WP2O7 (Pa-3): calculated and measured properties

### Volume
| source | value | notes |
|---|---|---|
| lab | 12.56 Å³/atom | diffraction |
| r2SCAN+U | 14.25 Å³/atom | calculated |